First-principles data

| Formula | Symmetry | System | Method | Remark | Result | experiment |
|---|---|---|---|---|---|---|
| In$_{4}$SeS$_{3}$ | Cm | -1% biaxial strain in the (100) plane | r2SCAN+D3(BJ) | without LO-TO splitting | ω$_{max}$(Γ) 316 1/cm | - |
| Ca$_{3}$SnGe$_{2}$Te$_{6}$ | P1 | - | r2SCAN meta-GGA | - | ΔE$_{f}$ -1.0 eV per atom | - |
| CsLaS$_{2}$O$_{8}$ | P$\bar{3}$m1 | - | PBE0 | - | computed electronic band gap 7.6 eV | - |
| YZrSb | P4/nmm | - | r2SCAN+SOC | - | density of states within about 0.2 eV of the Fermi energy 0.860 states/eV per atom | - |
| La$_{2}$ZnNiO$_{6}$ | R$\bar{3}$ | - | HSE06 hybrid DFT | - | computed E$_{g}$ (direct) 2.769 eV | - |
| La$_{2}$PdCuGe$_{2}$ | P$\bar{6}$m2 | at 3 GPa | r2SCAN meta-GGA | - | (V − V$_{0}$)/V$_{0}$ -3.274 % | - |
| Mg$_{2}$ZrPt$_{4}$Ge | P4/mmm | - | DFT (PBEsol) | - | density of states within about 0.2 eV of the Fermi energy 0.579 states/eV per atom | - |
| Rb2SrMgSb2 | P-4m2 | - | DFT (PBEsol) | - | computed electronic band gap 1.0 eV | - |
| KNa$_{4}$I$_{5}$ | R$\bar{3}$m | - | DFT (PBEsol) | - | Debye temperature from elastic constants 153.8 K | - |
| Ba2Au2Sn | Immm | -3% biaxial strain in the (100) plane | DFT (PBEsol) | without LO-TO splitting | ω$_{max}$(Γ) 119 1/cm | - |
| Ba$_{4}$As$_{9}$P$_{3}$ | P1 | - | PET-MAD-S 1.6 (machine-learned potential) | - | aggregate shear-wave velocity V$_{S}$ 1.858 km s⁻¹; Debye temperature from elastic constants 203.1 K | - |
| K$_{2}$ScF$_{5}$ | P4/mmm | - | SG4 | doubtful | m$_{h}$* (harmonic average over directions) 4.616 m_0 | - |
| Rh2CuGe | Fm-3m | - | HSE06 hybrid DFT | - | frequency of the lowest Γ-point optical mode (negative values denote imaginary frequencies) 191.5 1/cm | - |
| MgGa2As2O7 | R32 | - | DFT (PBEsol) | - | m$_{h}$* (harmonic average over directions) 2.355 m_0; polycrystalline shear modulus in the Voigt-Reuss-Hill approximation 12.67 GPa; isotropic Young's modulus in the Voigt–Reuss–Hill (VRH) scheme 35.73 GPa; C$_{11}$ 146.6 GPa; C$_{12}$ 92.13 GPa | - |
| dicalcium stannate | I4/mmm | - | HSE06 hybrid DFT | - | mean atomic volume 14 A^3/atom | Ca2SnO4 (Pbam): volume 13.02 Å³/atom (diffraction) |
| Ba$_{3}$La | P$\bar{6}$m2 | - | HISS | - | density of states within about 0.2 eV of the Fermi energy 1.405 states/eV per atom; average Fermi velocity 1.913 10⁵ m/s | - |
| K$_{3}$HCl$_{2}$ | P$\bar{3}$m1 | -0.75% uniaxial strain along [11-20] | r2SCAN meta-GGA | without LO-TO splitting | ω$_{max}$(Γ) 633 1/cm | - |
| LaZnGa$_{3}$ | I4mm | - | DFT (PBEsol) | - | C$_{33}$ 119.0 GPa; C$_{44}$ 48.75 GPa; Drude plasma energy ħω_p averaged over directions 4.022 eV; basal-plane Drude plasma energy ħω_p 4.452 eV; direction-averaged ρλ 23.41 10⁻¹⁶ Ω m²; in-plane ρλ product 20.20 10⁻¹⁶ Ω m² | - |
| rock-salt lead monotelluride | - | +2.25% uniaxial strain along [110], other dimensions held | DFT (PBEsol) | - | strain-induced change in total energy 4.032 meV/atom; uniaxial normal stress (compression negative) 1.679 GPa | - |
| NiAg$_{2}$SnTe$_{4}$ | I$\bar{4}$2m | - | HSE06 hybrid DFT | doubtful: it includes the strain energy of another functional's geometry | ΔE$_{f}$ -0.1 eV per atom | - |
| SrCa$_{5}$Ga$_{4}$As$_{8}$ | C2 | - | DFT (PBEsol) | doubtful | total (electronic + ionic) dielectric constant 23 | - |
| Li$_{5}$Ni | P$\bar{6}$2m | on the lattice of Li5Pd | r2SCAN meta-GGA | - | computed electronic band gap 0.0 eV | - |
| Ca$_{4}$BiS$_{2}$I | I4/mmm | - | DFT-LDA | - | frequency of the lowest Γ-point optical mode (negative values denote imaginary frequencies) 55.67 1/cm | - |
| NbRu$_{2}$In | I4/mmm | - | optB88-vdW | - | density of states within about 0.4 eV of the Fermi energy 0.266 states/eV per atom | - |
| Ni$_{3}$Ge | P6$_{3}$/mmc | - | DFT (PBEsol) | without LO-TO splitting | ω$_{max}$(Γ) 306 1/cm | - |
| SrNb2O6 | Pbam | - | MACE-MPA-0 (machine-learned potential) | - | ΔE$_{f}$ -2.9 eV per atom | - |
| AgHg$_{2}$ScSe$_{4}$ | I$\bar{4}$2m | - | r2SCAN meta-GGA | - | mean atomic volume 29 A^3/atom | - |
| TiSiC2 | Cm | - | PET-OMAD-S (machine-learned potential) | - | ΔE$_{f}$ -0.1 eV per atom | - |
| RbNaAg$_{4}$Au$_{2}$S$_{4}$ | C2/m | - | BLYP | - | polycrystalline shear modulus in the Voigt-Reuss-Hill approximation 4.00 GPa; isotropic Young's modulus in the Voigt–Reuss–Hill (VRH) scheme 11.05 GPa; max. Γ phonon freq. (computed cell) 327.2 1/cm; ν$_{VRH}$ 0.381; polycrystalline P-wave velocity 2.048 km s⁻¹; aggregate shear-wave velocity V$_{S}$ 0.897 km s⁻¹ | - |
| Al$_{5}$P$_{2}$As$_{2}$Sb | R3m | at 3 GPa | r2SCAN meta-GGA | - | (V − V$_{0}$)/V$_{0}$ -3.630 % | - |
| Sr$_{2}$FeO$_{2}$F$_{2}$ | I4/mmm | -2.4% uniaxial strain along [110] | TM | - | net spin moment 0.5 Bohr magnetons per atom | - |
| Sn2SeS3 | R-3m | - | PBEsol+D3(BJ) | doubtful: it includes the strain energy of another functional's geometry | E$_{mix}$ (ref. SnS$_{2}$ and SnSe$_{2}$, both Fd$\bar{3}$m) 0.622 meV/atom | - |